Calculated properties

Within GGA-PBE, CsCl-type RhZr is found to have a heat of formation of -0.76 eV per atom.
Within r²SCAN, O$_6$Pa$_2$Sr (P6$_3$/mmc) is found to have a volumetric mass density of 8.35 g/cm^3 and a cohesive energy of 7.29 eV per atom.
CuF$_4$Mn (P2$_1$/c) was studied in r2SCAN+U, where its volumetric mass density equals 4.38 g/cm^3 and its formation energy with respect to competing phases equals -7 meV atom⁻¹.
Within r2SCAN+rVV10, TeI$_2$ (tellurium diiodide) (C2/m) is found to have a volumetric mass density of 5.32 g/cm^3 and a cohesive energy of 1.84 eV per atom.
CaCo$_2$O$_4$ (Pm) was studied in r2SCAN+rVV10, where its heat of formation equals -1.90 eV per atom.
CsTaSe5 (C2) was studied in r2SCAN+rVV10, where its volume per atom equals 32.0 Å³ per atom.
Br$_5$Cs$_3$Mn (I4/mcm) was studied in r2SCAN+rVV10, where its volumetric mass density equals 4.10 g/cm^3, its formation energy with respect to competing phases equals 9 meV atom⁻¹ and its cohesive energy equals 3.26 eV per atom. Experiment gives Br5Cs3Mn (I4/mcm) a density of 3.95 g/cm³ (Cs3CoCl5 type, X-ray density, X-ray powder diffraction).
MnSe (manganese selenide) (P-3m1) was studied in r2SCAN+rVV10, where its heat of formation equals -0.86 eV per atom. When MnSe (Fm-3m) is measured, the formation enthalpy is -156.5 kJ/mol (powder, 298 K, Knudsen effusion at 1414-1628 K).
Within r²SCAN, LaNaS$_4$ (I422) is found to have a volumetric mass density of 3.64 g/cm^3, a formation energy with respect to competing phases of 34 meV atom⁻¹ and a cohesive energy of 4.20 eV per atom.
Within r2SCAN+U, Ag$_3$F$_6$Ni (P-1) (remark: the magnetic order is undecided) is found to have a maximum on-site magnetic moment of 1.67 μ_B, a saturation magnetization of 0.09 T and an energy of the lowest non-ferromagnetic order relative to the ferromagnetic state of 0.6 meV per magnetic atom.
Within GGA-PBEsol, LaCr12B6 (R-3m) is found to have a volume per atom of 10.8 Å³ per atom.
Rb2KFeF5 (P-421m) was studied in r2SCAN+U, where its maximum on-site magnetic moment equals 3.45 μ_B, its saturation magnetization equals 0.00 T and its energy of the lowest non-ferromagnetic order relative to the ferromagnetic state equals -27 meV per magnetic atom.
CaCN$_2$ (calcium cyanamide) (R-3m) was studied in r²SCAN, where its volume per atom equals 14.5 Å³ per atom. As measured, it has a volume of 14.54 Å³/atom (diffraction).
Co$_2$InSe$_3$ (I-4m2) was studied in r²SCAN, where its volume per atom equals 23.4 Å³ per atom.
Within HSE, Cu2Se (P43212) is found to have a volume per atom of 17.0 Å³ per atom. Experimentally, Cu2Se (F-43m) has a volume of 16.60 Å³/atom (diffraction).
Within r²SCAN, Hf$_2$Ni$_2$Sn (Pmn2$_1$) is found to have a volumetric mass density of 11.04 g/cm^3, a formation energy with respect to competing phases of 118 meV atom⁻¹, a cohesive energy of 5.55 eV per atom and a total density of states (TDOS) at E$_F$ of 0.28 per eV per atom.